DFT-LDA predicts that ZnSnO₂ (space group P4mm, No. 99) has an average volume per atom of 16.1 Å³/atom.

GGA-PBE predicts that PtNiSi (space group F4̄3m, No. 216) (at 10 GPa) has an average volume per atom of 14.0 Å³/atom.

Experimentally, SiO2 (Fd-3m) has a volume of 15.04 Å³/atom (diffraction). optB88-vdW predicts that silicon dioxide (space group Fd3̄m, No. 227) has an average volume per atom of 17.2 Å³/atom.

MACE-MPA-0 (machine-learned potential) predicts that Mg₂CdO₃ (space group Immm, No. 71) has an average volume per atom of 11.1 Å³/atom.

In experiments on LiAg2In (Fm-3m), the volume is 17.72 Å³/atom (diffraction). DFT-LDA predicts that Heusler LiAg₂In has an average volume per atom of 16.6 Å³/atom.

GGA-PBE gives MoGeSi (space group Cmcm, No. 63) (-2% biaxial strain in the (010) plane) an average volume per atom of 14.0 Å³/atom.

GGA-PBE gives TiCrCo4 (space group F-43m) (-1.5% biaxial strain in the (001) plane) an average volume per atom of 11.9 Å³/atom.

MACE-MPA-0 (machine-learned potential) gives Ba₃HfZr₂O₉ (space group Cmmm, No. 65) an average volume per atom of 15.2 Å³/atom.

DFT-LDA predicts that PtPd₂NiSi₄ (space group Pm, No. 6) (-0.75% biaxial strain in the (001) plane) has an average volume per atom of 13.7 Å³/atom.

MACE-MPA-0 (machine-learned potential) predicts that NbWCo₄ (space group F4̄3m, No. 216) (-0.75% uniaxial strain along [110]) has an average volume per atom of 12.3 Å³/atom.

In the lab, HgS (F-43m) shows a volume of 25.05 Å³/atom (diffraction). r²SCAN gives rock-salt HgS (space group Fm-3m) an average volume per atom of 21.0 Å³/atom.

rSCAN predicts that SrLi₄CTe (space group R3m, No. 160) has an average volume per atom of 18.2 Å³/atom.

PET-MAD-S 1.6 (machine-learned potential) gives TiZrMo₄ (space group F4̄3m, No. 216) (at 10 GPa) an average volume per atom of 16.6 Å³/atom.

GGA-PBE gives tungsten semicarbide (space group Pbcn, No. 60) (-2.4% biaxial strain in the (001) plane) an average volume per atom of 12.3 Å³/atom.

GGA-PBEsol gives Cu6InAuS4 (space group R-3) (-1% biaxial strain in the (10-10) plane) (remark: doubtful: the cells may differ in a second way, such as a distortion that only some of them made, so their differences needn't come from the stated change) an average volume per atom of 15.9 Å³/atom.

GGA-PBE gives VAl₃O₆ (space group R3, No. 146) (-3% biaxial strain in the (0001) plane) an average volume per atom of 8.8 Å³/atom.

GGA-PBEsol predicts that CuAl₃ (space group P4/mmm, No. 123) has an average volume per atom of 14.6 Å³/atom.

PET-OMat-S (machine-learned potential) predicts that Sr₂ZrTiO₆ (space group Pmm2, No. 25) (at 6 GPa) has an average volume per atom of 13.1 Å³/atom.

In experiments on unstrained Si3N4 (P63/m), the volume is 10.40 Å³/atom (295 K, diffraction). PET-MAD-S 1.6 (machine-learned potential) predicts that β-Si3N4 (space group P63/m) (+1.5% biaxial strain in the (0001) plane) has an average volume per atom of 10.6 Å³/atom.

When BePbF4 (Pnma) at ambient pressure is measured, the volume is 12.91 Å³/atom (diffraction). rev-vdW-DF2 predicts that BePbF₄ (space group Pnma, No. 62) (at 0.5 GPa) has an average volume per atom of 14.2 Å³/atom.

MACE-MPA-0 (machine-learned potential) gives Pt₂Cu (space group I4/mmm, No. 139) an average volume per atom of 14.5 Å³/atom.

GGA-PBE gives Na₂Mn₂PAs (space group P4mm, No. 99) an average volume per atom of 19.0 Å³/atom.

PET-MAD-S 1.6 (machine-learned potential) predicts that Cd₆Se₅Te (space group Cm, No. 8) (-1.6% biaxial strain in the (100) plane) has an average volume per atom of 29.4 Å³/atom.

Experiment gives Au2Bi (Fd-3m) a volume of 20.87 Å³/atom (diffraction). PET-MAD-S 1.6 (machine-learned potential) gives maldonite (Au₂Bi) an average volume per atom of 21.6 Å³/atom.

In experiments on MnO2 (P42/mnm), the volume is 9.30 Å³/atom (diffraction). CHGNet 0.3.0 (machine-learned potential) gives manganese dioxide (space group P4₂nm, No. 102) an average volume per atom of 9.8 Å³/atom.

DFT-LDA gives Al₄NAsSb₂ (space group R3m, No. 160) an average volume per atom of 22.0 Å³/atom.

Stillinger-Weber (force field) predicts that Hg₃ZnTe₄ (space group P4̄m2, No. 115) (-1.2% biaxial strain in the (001) plane) has an average volume per atom of 32.0 Å³/atom.

In experiments on InSb (F-43m), the volume is 33.98 Å³/atom (diffraction). rev-vdW-DF2 gives indium(III) antimonide (space group P4/nmm, No. 129) an average volume per atom of 27.6 Å³/atom.

rev-vdW-DF2 gives InGaTe₂ (space group P3m1, No. 156) an average volume per atom of 33.3 Å³/atom.

r²SCAN predicts that MgAl₂SnO₆ (space group R32, No. 155) (at 12 GPa) has an average volume per atom of 9.0 Å³/atom.

GGA-PBE predicts that LiBaGaF6 (space group P-31m) has an average volume per atom of 15.7 Å³/atom.

GGA-PBE predicts that AuBiO₂ (space group P4mm, No. 99) has an average volume per atom of 16.5 Å³/atom.